Computed values

According to r2SCAN, MoTiSiGe3 (space group C2) has a formation energy from the elements of -0.3 eV/atom.

According to PBEsol+D3(BJ), Sb3GaS3Se3 (space group No. 146) has a formation energy from the elements of -0.3 eV/atom.

At the r2SCAN level, GaSbTeO6 (space group No. 149) shows a formation energy from the elements of -1.1 eV/atom.

At the HSE06 level, ZrCu3NiGa (space group No. 160) shows a formation energy from the elements of -0.3 eV/atom.

At the HSE06 level, CoSnPb (space group No. 46) shows a formation energy from the elements of 0.4 eV/atom.

At the PBEsol level, K2SrIn (space group No. 123) shows a formation energy from the elements of 0.1 eV/atom.

According to optB88-vdW, cubic mercury difluoride has a formation energy from the elements of -1.8 eV/atom. In experiments on it, the formation enthalpy is -405 kJ/mol, or -1.4 eV/atom (298 K).

At the PET-OMat-S (machine-learned potential) level, BaMn2Sn2 (space group No. 139) shows a formation energy from the elements of -0.2 eV/atom.

At the PBEsol level, Ga2AlBP4 (space group No. 111) shows a formation energy from the elements of -0.3 eV/atom.

At the PET-OMAD-S (machine-learned potential) level, magnesium silicon nitride (space group No. 156) shows a formation energy from the elements of -1.0 eV/atom.

At the LDA level, ZrNbAl4 (space group No. 191) shows a formation energy from the elements of -0.3 eV/atom.

At the r2SCAN level, NaSr2LaSe4 (space group No. 10) shows a formation energy from the elements of -2.2 eV/atom.

At the r2SCAN+SOC level, Ta2NbMoP4 (space group No. 156) shows a formation energy from the elements of -0.9 eV/atom.

At the WC level, cesium dichloroiodate (space group No. 194) shows a formation energy from the elements of -1.4 eV/atom. Experimentally, CsICl2 (R-3m) has a formation enthalpy of -511 kJ/mol (powder, reaction calorimetry with aqueous silver nitrate).

According to r2SCAN, Ca2Zn4AlGa3 (space group No. 21) has a formation energy from the elements of -0.4 eV/atom.

According to OFR2, BaAuAl2Ge (space group No. 107) has a formation energy from the elements of -0.6 eV/atom.